| crystal | symmetry | system | functional | remark | result | experiment |
|---|---|---|---|---|---|---|
| CaNi2Ga2 | - | (100)-cut slab, thickness of about 8 Å, with substitution of the outermost Ca by Eu | HISS | - | magnetization M 0.76 μ_B/atom | - |
| Cu2HgSnS4 | Pmn21 | - | r²SCAN | - | theoretical E_LUMO − E_HOMO 0.000 eV | - |
| LuCo2Ge2 | I4/mmm | (100) surface, 5.8 Å film | PET-OMat-S (machine-learned potential) | - | surface energy γ 1.74 J/m² | - |
| AuCu5Sn4 | P1 | neutral H interstitial (H(i)), supercell size: 30 atoms, reference: pure elements | HSE | doubtful: it includes the strain energy of another functional's geometry | ΔEf 0.69 eV | - |
| Ta2W3S10 | P1 | Se substituting for S (SeS) (site 10 of 10), 1 out of 20 | rVV10 | - | density of electronic states g(E) within roughly 0.4 eV on either side of the Fermi level 0.355 states/eV per atom | - |
| Y3Rh2Au3 | P-62m | (10-10) slab, slab thickness = 6.2 Å | GGA-PBEsol | - | density of electronic states g(E) within roughly 0.2 eV on either side of the Fermi level 0.567 states/eV per atom | - |
| Pr2BiO2 | I4/mmm | (101) slab, slab thickness = 7.6 Å | MACE-MPA-0 (machine-learned potential) | - | surface energy γ 0.63 J/m² | - |
| LiCu2TaS4 | P-42m | - | HSE | - | theoretical E_gap 2.92 eV | - |
| Cs5Nb2S4Cl9 | Immm | Br substituting for Cl (BrCl) (site 2 of 3), 1 out of 18 | HSE | - | theoretical largest gap near EF 2.874 eV; theoretical E_LUMO − E_HOMO 2.874 eV | - |
| FeCo2Al3 | P4/mmm | (110) slab, slab thickness = 4.0 Å | HSE | - | theoretical E_gap 0.00 eV | - |
| Hf2NbS3Te3 | P3m1 | Bi substituting for Te (site 2 of 3), 1 in 12 | r2SCAN+D3(BJ) | - | a-axis lattice constant 3.660 angstrom; c-axis lattice parameter 19.31 angstrom; doped-site bond distance d_avg, averaged over the 3 nearest neighbours 3.022 angstrom; relative change in mean atomic volume -0.633 % | - |
| NbMo | Fd-3m | (001) slab, slab thickness = 12.8 Å | r²SCAN | - | avg. NN distance rNN 2.718 angstrom; geometric slab thickness excluding atomic radii 11.21 angstrom; shortest interatomic contact 2.638 angstrom | - |
| Cu8Al3 | C2/m | - | HSE | - | density of electronic states g(E) within roughly 0.4 eV on either side of the Fermi level 0.214 states/eV per atom | - |
| B2 CoAl | Pm-3m | V substituting for Co, 1 in 16 | PBEsol+DMFT | - | maximum long-time d-shell magnetic moment in the paramagnetic phase 2.403 μB; maximum instantaneous local moment of a d shell 2.831 μB | - |
| Sc4NiCu3 | P4/mmm | - | PET-OMat-S (machine-learned potential) | - | c44 47.47 GPa; isotropic Poisson ratio (VRH) 0.327; longitudinal sound velocity vl (polycrystalline) 5.121 km s⁻¹; polycrystalline shear wave velocity 2.597 km s⁻¹; Debye temperature ΘD from the average sound velocity 338.3 K | - |
| CoAg3Zn4 | P4/mmm | (110) surface, 4.0 Å film | GGA-PBEsol | - | density of electronic states g(E) within roughly 0.2 eV on either side of the Fermi level 0.483 states/eV per atom; DOS spin polarization near EF -26.40 %; largest atomic spin magnetic moment 1.452 μB | - |
| 4Hb-tantalum(IV) sulfide | P63/mmc | 2D slab, thickness of 2 layers | r2SCAN+D3(BJ) | - | cleavage energy Ecl 0.53 J/m² | - |
| Ba2LaRuO6 | R-3 | As substituting for O (AsO), 1 out of 18 | r²SCAN | not the ground state | avg. dopant–NN distance 1.870 angstrom; relative change in mean atomic volume 5.002 % | - |
| Zr3FeAl3Si2 | P-62m | (10-10) slab, slab thickness = 5.7 Å | PBEsol+DMFT | - | maximum long-time d-shell magnetic moment in the paramagnetic phase 0.227 μB; maximum instantaneous local moment of a d shell 1.698 μB; effective mass enhancement 1.086 | - |
| Cu2SnS3 | Cmc21 | (100) surface, 11.4 Å film | GGA-PBEsol | - | ionization potential (IP) 4.88 eV | Cu2SnS3 (Cc): ionisation energy = 5.18 eV (powder, photoemission yield spectroscopy) |
| TiPtO4 | I41md | P substituting for O (PO) (next to 2 Pt and 1 Ti), 1 out of 24 | HSE | doubtful | theoretical largest gap near EF 0.983 eV | - |
| Mg2VI6 | P-1 | Cl substituting for I (Cl(I)) (next to 3 Mg), 1 out of 24 | r2SCAN+D3(BJ)-ATM | - | substitutional energy -0.93 eV | - |
| Sn3GeO8 | Pmmm | neutral Sn vacancy (VSn) (site 1 of 3), 24-atom supercell | HSE | - | theoretical largest gap near EF 0.594 eV; theoretical E_LUMO − E_HOMO 0.000 eV; total magnetization of the cell 4 μB; largest atomic spin magnetic moment 0.608 μB | - |
| Co2Ni3Cu | P-3m1 | (0001) slab, slab thickness = 6.1 Å | EAM (force field) | - | surface energy γ 1.69 J/m² | - |
| MgGa2SiN4 | I-42m | (100) surface, 9.1 Å film | r²SCAN | - | electron affinity (EA) 5.70 eV | - |
| Zn5Te3Se2 | C2 | - | GGA-PBEsol | - | highest Γ-point phonon frequency of the simulation cell 212.1 cm-1; hole conductivity effective mass (directional harmonic mean) 0.213 mₑ | - |
| quaternary Heusler TiFeCoSn | - | (110) slab, slab thickness = 6.3 Å | PBEsol+DMFT | - | maximum long-time d-shell magnetic moment in the paramagnetic phase 1.909 μB; maximum instantaneous local moment of a d shell 2.373 μB; effective mass enhancement 3.041 | - |
| PdPt3Te5Se3 | R3 | - | MACE-MPA-0 (machine-learned potential) | - | E_f -0.30 eV per atom | - |
| Ba3VO6 | Cmc21 | - | HSEsol | doubtful: a hybrid seldom loses a moment, so this one has probably kept a false state from its start | theoretical largest gap near EF 3.612 eV; theoretical E_LUMO − E_HOMO 0.000 eV; largest atomic spin magnetic moment 0.000 μB | - |
| Cr2TaNbC4 | R-3m | (11-20) surface, 6.1 Å film | HSE | - | magnetization M 0.71 μ_B/atom | - |
| Ni3Bi2Te2 | C2/m | - | PET-OMat-S (machine-learned potential) | - | volume per atom 21.1 Å³/atom | - |
| Sc3Ru2Ni | P4/mmm | - | r²SCAN | - | a-axis lattice constant 3.201 angstrom; c-axis lattice parameter 9.406 angstrom | - |